Calculated properties

[HSE06 hybrid DFT] hexagonal Mg2CdBN3 (P63/mmc, No. 194): computed band gap Eg = 0.7 eV
[PBEsol+D3(BJ)] orthorhombic Al5PAsSb3 (Imm2, No. 44), at 3 gigapascals: computed band gap Eg = 0.8 eV
[r2SCAN meta-GGA] orthorhombic SnPb5SiO8 (Imm2, No. 44): computed band gap Eg = 2.2 eV
[HSE06 hybrid DFT] rhombohedral magnesium tin tungsten oxide MgSn2WO6 (R3, No. 146) (remark: doubtful): computed band gap Eg = 2.8 eV
[GW (G₀W₀@r²SCAN)] CdZn3S2Se2 (Amm2), on the lattice of MgZn3S2Se2: computed band gap Eg = 2.5 eV
[HSE06 hybrid DFT] rhombohedral indium aluminum phosphide InAl3P4 (R3m, No. 160): computed band gap Eg = 1.9 eV
[r2SCAN meta-GGA] rhombohedral lithium yttrium selenide LiYSe2 (R3m, No. 160): computed band gap Eg = 2.1 eV
[HSE06 hybrid DFT] orthorhombic Ru4NiPdAl4 intermetallic (Amm2, No. 38), uniaxial ε_[001] = -1.5%, ε⊥ = 0: computed band gap Eg = 0.0 eV
[TPSSh] orthorhombic indium gallium antimonide In4GaSb5 (Imm2, No. 44), (001) biaxial strain, ε = -2.4%: computed band gap Eg = 0.2 eV [observed: unstrained Ga0.2In0.8Sb (alloy, F-43m): band gap = 0.23 eV (polycrystal, 300 K, electrical and optical)]
[GW (G₀W₀@HSE06)] monoclinic H2HgF4 (C2/m, No. 12), at 3 gigapascals: computed band gap Eg = 6.1 eV
[r²SCANh] orthorhombic gallium aluminum nitride GaAl4N5 (Imm2, No. 44): computed band gap Eg = 4.4 eV
[HSE06 hybrid DFT] rhombohedral Y3NO3 (R-3m, No. 166): computed band gap Eg = 3.3 eV
[HISS] tetragonal MoNb2CN2 (I4/mmm, No. 139): computed band gap Eg = 0.0 eV
[HSE06 hybrid DFT] orthorhombic tin silicide SnSi3 (Pmmn, No. 59), (010) biaxial strain, ε = -0.75%: computed band gap Eg = 0.8 eV
[DD-PBE0] orthorhombic barium molybdate (Cmcm, No. 63): computed band gap Eg = 6.9 eV [observed: BaMoO4 (scheelite, I41/a): optical gap = 4.5 eV (powder, ball-milled 5 h at 500 rpm, crystallite size 24 nm, UV-Vis absorption)]
[TASK] rhombohedral HfSn3S6Se2 (R-3m, No. 166): computed band gap Eg = 1.3 eV
[LDA (VWN)] 2H-copper aluminum oxide, biaxially strained by -3.6% in the (11-20) plane, cell otherwise fixed: computed band gap Eg = 2.3 eV
[PBEsol+SOC] monoclinic ferrous pyrophosphate (C2/m, No. 12) (remark: doubtful: the cells may differ in a second way, such as a distortion that only some of them made, so their differences needn't come from the stated change): computed band gap Eg = 0.2 eV
[HSE06 hybrid DFT] B3As2Sb (P3m1): computed band gap Eg = 1.3 eV
[rev-vdW-DF2] BaSnO3 (C2/m): computed band gap Eg = 2.2 eV [observed: BaSnO3 (perovskite, Pm-3m): band gap = 3.1 eV]
[HSE06 hybrid DFT] trigonal sodium indium zirconium fluoride NaInZrF6 (P312, No. 149), constrained to the NaInTiF6 lattice: computed band gap Eg = 5.4 eV
[HISS] monoclinic vanadium niobium nitride VNb2N3 (Cm, No. 8): computed band gap Eg = 0.0 eV
[HSE06+D3(BJ)] orthorhombic iodine trifluoride (Cmc21, No. 36), at 1 gigapascals: computed band gap Eg = 3.0 eV
[HSE06 hybrid DFT] Sr2Cu2ZnO2S2 (I4/mmm): computed band gap Eg = 2.3 eV [observed: band gap = 2.5 eV]
[HSE06 hybrid DFT] trigonal strontium tungsten fluoride SrWF6 (P312, No. 149): computed band gap Eg = 0.0 eV
[HSE06 hybrid DFT] monoclinic Cs4SiCN4 (C2/m, No. 12): computed band gap Eg = 2.3 eV
[HSE06+D3(BJ)] trigonal hafnium tin sulfide HfSnS4 (P-3m1, No. 164): computed band gap Eg = 1.9 eV
[HSEsol+SOC] tetragonal LaY4Cu intermetallic (P4/mmm, No. 123), constrained to the LaY4Ag lattice: computed band gap Eg = 0.0 eV
[HSE06 hybrid DFT] orthorhombic niobium disilicide (Cmcm, No. 63), biaxially strained by +2.4% in the (001) plane, cell otherwise fixed: computed band gap Eg = 0.0 eV [observed: unstrained NbSi2 (P6222): band gap = 0 eV (a metal, no gap)]
[HSE06 hybrid DFT] tetragonal SrZn3Al intermetallic (I4mm, No. 107): computed band gap Eg = 0.0 eV
[HSE06 hybrid DFT] orthorhombic Al2AsSb (Pmn21, No. 31), at 4.5 gigapascals: computed band gap Eg = 1.4 eV
[r2SCAN meta-GGA] Cd2ZnSe3 (Cmc21), on the lattice of Cd2ZnS3: computed band gap Eg = 1.6 eV [observed: unstrained Cd2ZnSe3 (alloy, P63mc): band gap = 1.99 eV (295 K, photoluminescence)]